First-principles data

bcc V by rev-vdW-DF2 → V/N 13.2 Å3/atom [expt.: volume 13.72 Å³/atom (diffraction)]
C4 Mo1 Si1 V2 in P3m1 by BLYP → V/N 12.2 Å3/atom
Ti4S5 in I4/m by r²SCAN → electronic density of states near the Fermi level (within about 0.2 eV) 0.761 states/eV per atom
K1 Li1 Rb1 Sb1 in F-43m by PET-OMat-S+D3(BJ) (machine-learned potential) → heat of formation -0.16 eV per atom
HfZr3N4 in Pmmm by PET-OMAD-S (machine-learned potential) → V/N 11.7 Å3/atom
Ge3P4 in Fd-3m by PBEsol → electronic density of states near the Fermi level (within about 0.4 eV) 0.500 states/eV per atom
ordered Hf0.5Zr0.5S1.5Te0.5 in Cm by HSE06+D3(BJ) (remark: without LO-TO splitting) → maximum zone-center phonon frequency (no LO-TO splitting) 323 1/cm
N3 Ta4 in I4/mmm, +2.4% uniaxial strain along [001], other dimensions held by r²SCAN+SOC → computed bandgap energy 0.00 eV
Sn1 Ta1 Ti2 in P4/mmm by PET-OMat-S (machine-learned potential) → single-crystal elastic constant C44 79.84 GPa, Hill-averaged Poisson ratio 0.303, isotropic aggregate V_P 4.771 km s⁻¹, polycrystalline transverse sound velocity 2.537 km s⁻¹, elastic-constant Debye temperature T_D 320.2 K
Ag2 S3 Si1 in Cc, -1% uniaxial strain along [010] by PBEsol → lowest zone-center optical phonon frequency (negative if imaginary) 27.81 1/cm
Li3 Zn1 in Pm-3m by LDA → lowest zone-center optical phonon frequency (negative if imaginary) 193.8 1/cm
Ag1 O4 V1 Zn1 in I-4 by r²SCAN → heat of formation -1.81 eV per atom